Computed values

RuRh2Pt [P4/mmm, no. 123] was studied in mBEEF, where its cell volume per atom equals 13.7 Å^3/atom.
Au4CuIn [C2/m, no. 12] was studied in SOGGA, where its theoretical band gap equals 0.00 eV.
Ca2AlF8 [C2/m] (+1.5% shear strain between [100] and [010]) was studied in HSE, where its minimum optical phonon frequency ω_min at the Γ point (imaginary modes negative) equals 91.90 cm^-1.
B2 strontium oxide was studied in r2SCAN+SOC, where its cell volume per atom equals 14.9 Å^3/atom. Experiment gives SrO (Fm-3m) a volume of 14.99 Å³/atom (diffraction).
Within PBEsol+SOC, LaTi2In3 [P4/mmm, no. 123] is found to have a density of states within about 0.2 eV of the Fermi energy of 1.109 states/eV per atom, a maximum spin magnetic moment on a single atom of 0.448 μB and a max. abs. orbital moment on a single atom of 0.006 μB.
Within r²SCAN, AuAg4Sn [C2/m, no. 12] is found to have an E_form of -0.01 eV per atom.
Sc3SeO2 [Immm, no. 71] was studied in r²SCAN, where its cell volume per atom equals 14.3 Å^3/atom.
Within RPA@r2SCAN, tungsten mononitride (WN) [P63/mmc, no. 194] is found to have an energy relative to the Cm phase of 148.0 meV/atom.
Within GGA-PBEsol, Sc2PtCuAl4 [Amm2, no. 38] is found to have a θD^el of 450.2 K.
Within TASK, KLiHgS2 [I-4m2, no. 119] is found to have a theoretical lowest direct bandgap of 2.252 eV.
NiGa2Se4 [I-4, no. 82] was studied in WC (remark: doubtful: it includes the strain energy of another functional's geometry), where its E_form equals -0.38 eV per atom.
Rb2LiAgThO4 [Cm, no. 8] was studied in MACE-MPA-0 (machine-learned potential), where its minimum optical phonon frequency ω_min at the Γ point (imaginary modes negative) equals 50.34 cm^-1.
Within GGA-PBEsol, CsRb2MgCl5 [Immm, no. 71] is found to have a minimum optical phonon frequency ω_min at the Γ point (imaginary modes negative) of 41.99 cm^-1, a mean clamped-ion dielectric constant of 2.621 and a mean long-wavelength refractive index of 1.619.
SrAu2GaSn [Imm2, no. 44] was studied in HSE, where its density of states within about 0.2 eV of the Fermi energy equals 0.399 states/eV per atom.
K2CdZrO4 [I-4, no. 82] was studied in r2SCAN+D3(BJ)-ATM, where its effective mass of electrons equals 0.59 m_e.
In2GaAsSb2 [P3m1, no. 156] (+1.5% biaxial strain in (0001), no Poisson relaxation) was studied in GGA-PBEsol, where its strain energy Es equals 4.755 meV/atom and its average in-plane normal stress (+ tensile, − compressive) equals 1.625 GPa.
Within HSE, Ag8CuNi [Cmmm] is found to have a theoretical band gap of 0.00 eV.
Within LDA, CdZnSeTe [Cc] is found to have a minimum optical phonon frequency ω_min at the Γ point (imaginary modes negative) of 45.85 cm^-1.
Within PBEsol+DMFT, Nb2WC2 [R3m, no. 160] is found to have a largest long-lived d-shell local moment in the paramagnetic state of 0.051 μB, a largest equal-time local magnetic moment of any d shell of 1.678 μB and a quasiparticle mass enhancement factor m*/mb of 1.042.
VZnAl2 [I-4m2, no. 119] was studied in PET-OMat-S (machine-learned potential), where its elastic modulus C44 equals 90.64 GPa, its polycrystalline Poisson's ratio ν (Hill average) equals 0.220, its longitudinal acoustic velocity (polycrystalline average) equals 6.683 km s⁻¹, its transverse elastic wave velocity in the polycrystal equals 4.003 km s⁻¹ and its θD^el equals 540.0 K.
Within vdW-DF2, Pt8Co2ZnHg [I4/mmm] is found to have a cell volume per atom of 16.8 Å^3/atom.
ZnAl3 [P-6m2, no. 187] was studied in HISS, where its minimum optical phonon frequency ω_min at the Γ point (imaginary modes negative) equals 44.73 cm^-1.
Within GGA-PBEsol, Li2Na2ZrS3Se [P1, no. 1] (remark: doubtful: it relaxed to a cell whose proportions differ from the given one's by over 8%) is found to have a minimum optical phonon frequency ω_min at the Γ point (imaginary modes negative) of 42.20 cm^-1, a mean clamped-ion dielectric constant of 4.014 and a mean long-wavelength refractive index of 2.003.
D022-Mn3Ga [I4/mmm] (-2% uniaxial strain along [001]) was studied in r²SCAN, where its ⟨ε⊥⟩ equals 0.611 %.
Within HSE, CaRhAl4Si2 [P4/mmm, no. 123] is found to have a minimum optical phonon frequency ω_min at the Γ point (imaginary modes negative) of 102.6 cm^-1.
In2Al5P7 [I-4m2] was studied in GGA-PBEsol, where its static relative permittivity equals 11.4.
Within LDA, In4AlAs3Sb2 [Imm2, no. 44] is found to have a cell volume per atom of 28.9 Å^3/atom.
Within PBEsol on HSE06 bands + SOC, InGa2AlP4 [P-4m2] (remark: doubtful) is found to have a directionally averaged hole mobility at 300 K of 192.8 cm²/(V s), a hole mobility perpendicular to the c axis at 300 K of 204.6 cm²/(V s), a c-axis μp at 300 K of 169.2 cm²/(V s), an average hole drift mobility in the plane of strain at 300 K of 204.6 cm²/(V s) and a 300 K hole mobility in the direction normal to the strained plane of 169.2 cm²/(V s).
Within r2SCAN+rVV10, VAu3 [Pm-3m, no. 221] is found to have a density of states within about 0.2 eV of the Fermi energy of 0.752 states/eV per atom, a mean carrier speed at the Fermi energy of 3.329 10⁵ m/s, a spin polarization ratio near the Fermi energy of 42.91 % and a maximum spin magnetic moment on a single atom of 2.841 μB.
Sn2GePb5 [Cmm2, no. 35] was studied in r²SCAN (remark: without LO-TO splitting), where its top zone-centre optical mode equals 185 cm^-1.
α-VIr [Cmmm, no. 65] (+1.2% [010] uniaxial strain) was studied in HSE, where its theoretical band gap equals 0.00 eV.
Ta2NbWSe6 [R3] was studied in TM, where its E_form equals -0.48 eV per atom.